monoclinic Pt₃CoGeSi₃ (Pm), ε_biax = -2.4% in the (010) plane by r²SCAN => V/N 14 Å³/atom
monoclinic Zr₆CN₄O (C2), ε_biax = +3% in the (001) plane by PET-OMat-S (machine-learned potential) => V/N 13 Å³/atom
Ba3MgTa2O9 (P-3m1), at 9 GPa by PET-OMAD-S (machine-learned potential) => V/N 13 Å³/atom [lab value: Ba3MgTa2O9 (P-3m1) at ambient pressure: volume 13.65 Å³/atom (diffraction)]
triclinic C₁₀H₆Se₂ (P1̄), 1.5 GPa by r²SCAN+rVV10 => V/N 11 Å³/atom [lab value: C10H6Se2 (P-1) at ambient pressure: volume 12.25 Å³/atom (298 K, diffraction)]
V5B6 (Cmmm), +1.2% biaxial strain in the (001) plane by PET-OMAD-S (machine-learned potential) => V/N 9 Å³/atom
rhombohedral Ge₃Si₃N₈ (R3), ε_biax = -0.75% in the (0001) plane by GGA-PBEsol => V/N 10 Å³/atom
monoclinic Mo₂V₄Zr₂Si₃Ge (C2) by N12 => V/N 15 Å³/atom
tetragonal Fe-Ga-Pb compound Fe₅GaPb₂ (I4/mmm) by GGA-PBEsol => V/N 15 Å³/atom
tetragonal copper aluminum diselenide (P4₂/m) by r²SCAN => V/N 26 Å³/atom [lab value: CuAlSe2 (I-42d): volume 21.54 Å³/atom (diffraction)]
rhombohedral calcium molybdenum tungsten oxide Ca₆MoWO₁₂ (R3̄), +2% uniaxial strain parallel to [112̄0] by PET-OMAD-S (machine-learned potential) => V/N 14 Å³/atom
tetragonal phosphonium bromide (P4/nmm) by r²SCAN+D3(BJ) => V/N 13 Å³/atom
tetragonal cesium lanthanum tin oxide CsLaSn₂O₆ (P4/mmm) by SevenNet-0 (machine-learned potential) => V/N 14 Å³/atom